AuC2N3 [Cmcm], -1.2% biaxial strain in the (001) plane / HSE06+D3 / unit cell dimension a: 3.508 Å / cell parameter along the b axis: 6.101 Å / c: 16.67 Å / ρ_calc: 4.897 g/cm^3 / average nearest-neighbor distance ⟨d_NN⟩: 1.312 Å / shortest Au nearest-neighbour distance: 1.955 Å
K2Na2MgZn3P4 [Fmm2] / DFT (PBEsol) / frequency of the lowest Γ-point optical mode (negative values denote imaginary frequencies): 95.97 cm⁻¹
CsRb3C4N4 [Fmm2] / MACE-MPA-0 (machine-learned potential) / maximum zone-centre vibrational frequency of the computational cell: 2133 cm⁻¹ / energy of mixing ΔE_mix (reference states: RbCN and CsCN, both in space group Pmmn): 3.993 meV per atom
Lu2VAsO8 [I-4m2] / SevenNet-l3i5 (machine-learned potential) / bulk elastic modulus: 136 GPa
TiRhIr2Al8 [P4/mmm] / HSE12s / computed band gap: 0.00 eV
InAl4N5 [Imm2], -1% biaxial strain in the (001) plane / r2SCAN meta-GGA / frequency of the lowest Γ-point optical mode (negative values denote imaginary frequencies): 123.0 cm⁻¹ / Tr(κ_L)/3 at room temperature: 87.41 W/m·K / directionally averaged lattice thermal conductivity at room temperature without isotope scattering: 87.75 W/m·K
NaO2Cl [C2/c], +1% uniaxial strain along [001] / DFT (PBEsol) (remark: without LO-TO splitting) / highest-frequency Γ mode without LO–TO splitting: 834 cm⁻¹
Sc3RuLiAg [I4/mmm] / r2SCAN+rVV10 / computed band gap: 0.00 eV
MgNbVO2F8 [Cm] / optB88-vdW (remark: doubtful: it includes the strain energy of another functional's geometry) / formation enthalpy: -3.18 eV atom⁻¹
Ti3Rh [Cmcm] / vdW-DF / average volume per atom: 16.4 A^3/atom
TiGeSi [P4/mmm] / r2SCAN meta-GGA / average volume per atom: 15.1 A^3/atom
W2ZnO4 [Fd-3m] / PET-MAD-S 1.6 (machine-learned potential) / average volume per atom: 11.1 A^3/atom
Al2In2SnO8 [C2/m] / DFT (PBEsol) / bulk elastic modulus: 145 GPa
Ti2S [P63/mmc] / PBEsol+DMFT / largest screened d-shell local moment in the paramagnetic phase: 0.107 Bohr magnetons / max. instantaneous d moment: 1.616 Bohr magnetons / m*/m_band: 1.200
GaAl3N4 [P-43m], +1.5% biaxial strain in the (001) plane / HSE06 hybrid DFT / computed band gap: 4.46 eV; vs experiment: Al0.75Ga0.25N (alloy, wurtzite, P63mc): band gap 5.25 eV (film, 300 K, deep-UV photoluminescence)
Nb2MnRu [Fm-3m] / DFT (PBEsol) / average volume per atom: 14.7 A^3/atom
HfZrTiN3 [P-3m1] / DFT (PBEsol) / electrical resistivity at 300 K: 18.5 μΩ cm
As4SOSe4 [Cm] / MACE-MPA-0+D3(BJ) (machine-learned potential) (remark: doubtful: the cell and its end members may not have kept one structure) / energy of mixing ΔE_mix (reference states: As2SSe2 and As2OSe2, both in space group C2/m): 19.75 meV per atom
HfPdZnSi2 [I-4m2] / r2SCAN meta-GGA / ρ_calc: 8.854 g/cm^3 / average nearest-neighbor distance ⟨d_NN⟩: 2.455 Å / unit cell dimension a: 3.762 Å / c: 10.77 Å / average distance from the Zn site to its 8 nearest neighbors: 2.556 Å
Mg2CdC3N6 [C2/m] / r2SCAN meta-GGA / ρ_calc: 3.354 g/cm^3 / average nearest-neighbor distance ⟨d_NN⟩: 1.485 Å / unit cell dimension a: 5.807 Å / cell parameter along the b axis: 10.06 Å / c: 5.126 Å / conventional unit-cell parameter β: 111.7 degrees
Cd2Mg3S2Te3 [R3m], +2% biaxial strain in the (0001) plane, other dimensions held / PET-MAD-S 1.6 (machine-learned potential) (remark: without LO-TO splitting) / highest-frequency Γ mode without LO–TO splitting: 305 cm⁻¹
VPbO2 [R-3m], +2% uniaxial strain along [11-20], other dimensions held / BEEF-vdW / electronic DOS in a window of about ±0.2 eV centered on the Fermi energy: 0.967 states/eV per atom / average band velocity magnitude at E_F: 2.113 10⁵ m/s / spin polarisation near the Fermi level: 91.38 % / largest local magnetic moment (spin contribution): 1.755 Bohr magnetons / strain energy: 1.333 meV per atom / uniaxial tensile stress (negative in compression): 2.759 GPa
TiNbCu2 [P4/mmm] / r2SCAN meta-GGA / formation enthalpy: 0.02 eV atom⁻¹
CsK2Nb3O9 [P3m1] / DFT (PBEsol) / mean clamped-ion dielectric constant: 5.399 / Tr(κ_L)/3 at room temperature: 4.704 W/m·K / 300 K lattice thermal conductivity (LTC) transverse to the c axis: 5.012 W/m·K / lattice contribution to the c-axis thermal conductivity at room temperature: 4.087 W/m·K / directionally averaged lattice thermal conductivity at room temperature without isotope scattering: 4.713 W/m·K / static refractive index n(0) averaged over directions: 2.324